Computed values

Q: What does DFT-PBE give for zinc-blende SiC (at 2 GPa)?
A: The ⟨ε_∞⟩ is 6.977, the directionally averaged long-wavelength refractive index is 2.642 and the optical anisotropy Δn (n_e − n_o) is 0.000.
As measured, SiC (3C, F-43m) at ambient pressure has an electronic permittivity of 6.38 (298 K). As measured, SiC (cubic, F-43m) at ambient pressure has a refractive index of 2.65 (at 589 nm). As measured, SiC (phase not stated) at ambient pressure has a size of the birefringence of 0.043 (single crystal, at 589 nm).

Q: What does DFT-PBEsol give for SbNbO₄ [Cmmm]?
A: The volumetric mass density is 5.841 g/cm3, the average nearest-neighbor distance is 2.023 angstrom, the lattice constant a is 7.008 angstrom, the unit-cell parameter b is 7.123 angstrom, the length of lattice vector c is 3.174 angstrom and the average nearest-neighbor distance at the 6-coordinate Sb site is 2.243 angstrom.
Experiment gives SbNbO4 (stibiocolumbite, Pna21) a density of 5.68 g/cm³ (calculated from unit cell, X-ray).

Q: What does SCAN give for MgY4ScOs2 [R-3m] (at 4.5 GPa)?
A: The density of electronic states g(E) within roughly 0.2 eV on either side of the Fermi level is 0.626 states/eV per atom.

Task: estimate the DFT-r2SCAN result for YScInN₃ (yttrium scandium indium nitride) [C2/m] (C2/m-type order, 57% pairs of dissimilar atoms).
Answer: lattice constant a 10.39 angstrom, unit-cell parameter b 4.736 angstrom, length of lattice vector c 6.671 angstrom, volumetric mass density 6.200 g/cm3, average nearest-neighbor distance 2.287 angstrom and β (conventional cell) 108.5 deg

Task: estimate the PBE0@PBE result for a sheet of WSTe (-0.5% biaxial strain in its plane) (remark: doubtful).
Answer: VBM depth below vacuum 4.93 eV

Q: What does DFT (LDA) give for vacancy-ordered double perovskite Cs₂SnCl₆ [Fm3̄m] (remark: doubtful)?
A: The direction-averaged hole mass m_h (harmonic mean) is 1.315 m_e.

Q: What does r2SCAN+D3(BJ) give for rock-salt CaTe [Fm-3m]?
A: The V/N is 31.9 Å^3/atom.
Experiment gives it a volume of 31.93 Å³/atom (diffraction).

Q: What does DFT-r2SCAN give for GaAl₂PAs₂ [P3m1] (ε_[0001] = -0.75%, uniaxial)?
A: The theoretical electronic band gap is 1.67 eV.

Q: What does DFT-PBE give for NaAgClBr [R3m] (remark: without LO-TO splitting)?
A: The highest-frequency Γ mode without LO–TO splitting is 156 cm⁻¹.

Task: estimate the WC result for Ga₃LuO₆ (gallium lutetium oxide) [R3] (remark: doubtful: it includes the strain energy of another functional's geometry).
Answer: formation energy -2.32 eV/atom

Task: estimate the PBE+D3(BJ) result for 3R-GaSe ((0001) plane strained biaxially by +2%) (remark: without LO-TO splitting).
Answer: highest-frequency Γ mode without LO–TO splitting 301 cm⁻¹
As measured, unstrained GaSe (γ, R3m) has a highest zone-centre phonon of 307.4 cm⁻¹ (single crystal, 298 K, A1 mode, Raman scattering).

Task: estimate the r2SCAN+D4 result for beta-Si₃N₄ ((112̄0) plane strained biaxially by +1.6%).
Answer: total (electronic + ionic) dielectric constant 7.8
Experiment gives unstrained Si3N4 (P63/m) a static permittivity of 7.9 (ceramic, hot-pressed, at 10 GHz).

Task: estimate the SevenNet-l3i5+D3(BJ) (machine-learned potential) result for ScLuO3 [R-3c].
Answer: softest optical mode frequency at q = 0 (negative if unstable) -253.1 cm⁻¹

Q: What does DFT-r2SCAN give for Al₄P₂AsSb [Pmm2] ([010] axis strained by +2%, remaining dimensions unchanged)?
A: The strain energy per atom is 4.033 meV atom⁻¹ and the tension-positive uniaxial stress is 2.779 GPa.

Task: estimate the rSCAN result for SbBiO4 [Cmcm].
Answer: V/N 13.6 Å^3/atom
In experiments on SbBiO4 (C2/c), the volume is 12.86 Å³/atom (293 K, diffraction).

Q: What does PET-OMat-S (machine-learned potential) give for Zr5Si3 [I4/mcm]?
A: The V/N is 19.2 Å^3/atom.
As measured, Zr5Si3 (P63/mcm) has a volume of 18.71 Å³/atom (diffraction).

Task: estimate the DFT-PBE result for Mg₂CdZnTe₄ (magnesium cadmium zinc telluride) [Pm] (Pm-type order, 46% pairs of dissimilar atoms).
Answer: V/N 33.6 Å^3/atom

Task: estimate the GW (G0W0 from PBE) result for K₂ClBr [P4/mmm] (at 4.5 GPa).
Answer: theoretical direct gap E_g,dir 7.713 eV

Q: What does PET-OMAD-S (machine-learned potential) give for CaCuP (calcium copper phosphide) [P6₃/mmc] ([0001] axis strained by +3%, remaining dimensions unchanged) (remark: without LO-TO splitting)?
A: The highest-frequency Γ mode without LO–TO splitting is 294 cm⁻¹.

Task: estimate the DFT-PBE result for 2H-Au ((112̄0) plane strained biaxially by +0.8%) (remark: doubtful).
Answer: density of electronic states g(E) within roughly 0.2 eV on either side of the Fermi level 0.308 states/eV per atom and strain energy per atom -0.755 meV atom⁻¹

Q: What does DFT-r2SCAN give for Al₂InGa₃N₃P₃ [P31m]?
A: The lattice constant a is 6.122 angstrom, the length of lattice vector c is 5.875 angstrom, the volumetric mass density is 4.467 g/cm3 and the average nearest-neighbor distance is 2.079 angstrom.

Task: estimate the DFT-PBE result for K₆SbBi [P6̄m2].
Answer: theoretical direct gap E_g,dir 0.197 eV

Q: What does DFT-PBEsol give for zinc-blende BeS [F4̄3m] (ε_[001] = -1.5%, uniaxial)?
A: The strain energy per atom is 1.215 meV atom⁻¹ and the tension-positive uniaxial stress is -1.786 GPa.

Task: estimate the DFT-PBE result for Sc₂YAlN₄ (scandium yttrium aluminum nitride) [Cm].
Answer: formation energy -1.55 eV/atom

Q: What does PW91 give for Ba₂SrTi₃O₉ (barium strontium titanium oxide) [Cmmm]?
A: The theoretical direct gap E_g,dir is 1.930 eV.

Task: estimate the DFT-PBEsol result for TiNbAlC (titanium niobium aluminum carbide) [P3̄m1] (P3̄m1-type order, 0% pairs of dissimilar atoms).
Answer: V/N 14.0 Å^3/atom

Task: estimate the DFT-PBE result for Ge3Sn3N8 [Cc].
Answer: volumetric mass density 5.467 g/cm3, average nearest-neighbor distance 1.909 angstrom, lattice constant a 8.752 angstrom, unit-cell parameter b 15.03 angstrom, length of lattice vector c 6.340 angstrom and β (conventional cell) 91.00 deg

Q: What does DFT-PBE give for TlAlF₄ (thallium aluminum fluoride) [I4/mcm] ((110) plane strained biaxially by +0.75%)?
A: The electron effective mass is 0.54 m_e.

Q: What does DFT-r2SCAN give for BaSrHf₂O₆ (barium strontium hafnium oxide) [Pmm2] (remark: doubtful)?
A: The direction-averaged hole mass m_h (harmonic mean) is 1.319 m_e.

Q: What does DFT (LDA) give for cubic BN?
A: The formation energy is -1.60 eV/atom.
In experiments on BN (F-43m), the formation enthalpy is -266.9 kJ/mol (powder, 298.15 K, fluorine bomb calorimetry).

Q: What does DFT (LDA) give for Pb₃HfTi₂O₉ (lead hafnium titanium oxide) [Cmmm]?
A: The formation energy is -2.79 eV/atom.

Q: What does BLYP+U give for Cu₄Sc₃GaO₈ (copper scandium gallium oxide) [P3̄m1] (at the lattice parameters of Cu₄In₃GaO₈)?
A: The theoretical direct gap E_g,dir is 1.686 eV.